Computed values

We ran r2SCAN0 on La substituting for Ba (5-fold site) in Ba2OFAt in C2/m (1 in 12) (remark: doubtful: the result may have an error that comes from the set-up or the analysis) and found that its largest atomic spin magnetic moment is 0.047 Bohr magnetons.
We ran r²SCAN on a Ta-on-Mo substitution in cesium scandium double molybdate in P-3m1 (1 out of 6) and found that its M_tot per cell is 1 Bohr magnetons and its largest atomic spin magnetic moment is 0.476 Bohr magnetons.
When neutral Cu in an interstitial position in lanthanum orthoniobate in P2/c (24 atoms per supercell) is calculated with HSE06 (remark: doubtful: a missing or small moment may come from starting with too little spin, or none), the calculated largest spacing between adjacent energy levels near the Fermi level is 3.011 eV, the calculated energy separation between the highest filled and lowest empty states is 0.000 eV, the M_tot per cell is 0.000 Bohr magnetons and the largest atomic spin magnetic moment is 0.000 Bohr magnetons. As measured, LaNbO4 (C2/c) has an optical gap of 4.35 eV (from a fit that allows for excitons, at an unstated temperature, by diffuse reflectance, on a powder).
We ran LDA on the neutral Bi vacancy in BaAu3Bi3 in P63/m (28-atom cell, chemical potentials of the pure elements) (remark: doubtful: it includes the strain energy of another functional's geometry) and found that its formation energy E_f is 1.73 eV.